Simulation summary

- La2PbHfO6 in R-3, P = 6 GPa: HSE06@PBE calculated smallest direct gap 3.504 eV
- Pb2SiSe4 in P21/c, +2% [001] uniaxial strain: DFT (r2SCAN) lattice constant a 8.611 Å, lattice constant b 7.272 Å, lattice constant c 14.11 Å, density 5.988 g/cm³, mean distance to the nearest neighbour 2.460 Å, shortest distance from Se to its first shell of neighbours 2.273 Å; vs experiment: Pb2SiSe4 (P21/c): a = 8.567, b = 7.074, c = 13.616 Å (diffraction, on the paper's own axes)
- europium thioaluminate in Cccm: PBE+U formation energy -1.73 eV per atom
- MgGeO2 in P4mm, P = 1 GPa: r2SCAN+rVV10 volume 14.1 Å³ per atom
- cuprite dicopper oxide, +1.2% equibiaxial strain in (110): GW (G0W0@LDA) calculated band gap 1.33 eV; vs experiment: unstrained Cu2O (cuprite, Pn-3m): band gap = 2.0 eV
- Co3PtSi4 in R3, +3.38% shear strain between [11-20] and [0001]: DFT (PBEsol) calculated band gap 0.00 eV
- BaSrF2Cl2 in Imma, -0.75% [001] uniaxial strain: HSE06@PBE calculated smallest direct gap 7.116 eV
- Ca2CrO4 in I4/mmm, +3% biaxial strain in the (001) plane: MACE-MPA-0 (machine-learned potential) energy relative to the unstrained cell 13.01 meV/atom, mean in-plane stress, positive in tension 5.377 GPa